Simulation summary

crystal, space group, system, theory, remark, result, experimental value
tetragonal MgKSb, P4/nmm, -, "the study of doping limits (r2SCAN, against HSE06's band edges)", -, n-type doping limit below the conduction band minimum -0.12 eV; p-type Fermi-level pinning energy above the valence-band maximum -0.59 eV; minimum of the electron and hole doping limits -0.59 eV, -
rhombohedral AlCo2Fe2, R-3m, elements: metals, r²SCAN, -, E_form of the lowest-energy stoichiometric antisite pair -0.10 eV, -
tetragonal MnCaC, P4/nmm, -, r2SCAN+rVV10, -, ΔEf -0.12 eV/atom, -
Pd3CuAl, Cmmm, -, r²SCAN, -, modulus of rigidity 56 GPa; modulus of elasticity in tension 151 GPa, -
tetragonal AlMn3, I4/mmm, (112) face, r²SCAN, "on (112), next to Al and Mn", dissociative chemisorption energy of N2 with fragments on neighbouring sites at the r²SCAN level -1.58 eV, -
trigonal GeAs4Te7, P-3m1, Ge on the Te site, "r2SCAN+rVV10, against HSE06's band edges", -, acceptor level position above Ev 0.09 eV; energy separation between the deepest defect level and the nearest band edge 0.09 eV, -
orthorhombic Bi2Sr3O, Cmcm, (130) face, r²SCAN, -, E_vac − EF 3.73 eV, -
monoclinic CoBa2O4, P2_1/c, -, r²SCAN, -, maximum local moment m_max 2.90 μB; magnetization 0.00 T; energy of the lowest non-ferromagnetic order relative to the ferromagnetic state -12 meV per magnetic atom, "ordered moment = 2.69 μB (monoclinic, single crystal, for Co, 5 K, single-crystal neutron diffraction)"
trigonal Zr36O, P-3m1, no spin, r²SCAN, -, ΔEf -0.15 eV/atom, -
triclinic LaSc3Nb4P8O48S4, P1, -, r2SCANh, -, volume 14.6 Å³/atom, -
AgHg2InS4, Cm, Au on In's site, "the study of a defect (r2SCAN+rVV10, against HSE06's band edges)", -, "formation energy of the defect with the Fermi level at mid-gap, under growth conditions that favour it 1.28 eV", -
Zn2SnSiP4, I-4, -, r²SCAN, -, electronic dielectric permittivity εel (r2SCAN meta-GGA) 9.99, -
tetragonal La4As2O, I4/mmm, -, r2SCAN+rVV10, -, elongation ratio of the Wulff shape 1.15; flatness of the equilibrium crystal habit 1; weighted surface energy of the Wulff shape 0.75 J/m^2; formation energy ΔEf for a 5 nm crystallite -1.625 eV/atom; Wadell sphericity of the Wulff polyhedron 0.95; contribution of {001} to the surface area of the equilibrium crystal shape (ECS) 11.5 %, -
hexagonal Ta7BiO19, P-6c2, Al interstitial, "the study of a defect (r2SCAN, against HSE06's band edges)", -, "formation energy of the defect with the Fermi level at mid-gap, under growth conditions that favour it -0.85 eV; interstitial formation energy at mid-gap (elemental reference) -5.28 eV", -
monoclinic PbPd4GeAs2, Pm, -, r2SCAN+rVV10, -, theoretical density 9.99 g/cc; energy above the lowest-energy combination of other phases 108 meV atom⁻¹; crystal binding energy relative to isolated atoms 4.19 eV/atom; total density of states (TDOS) at EF 0.42 per eV per atom, -
Ca2NiWO6, P21/c, (10-1) surface, r2SCAN+U, -, surface energy γ 1.23 J/m^2, -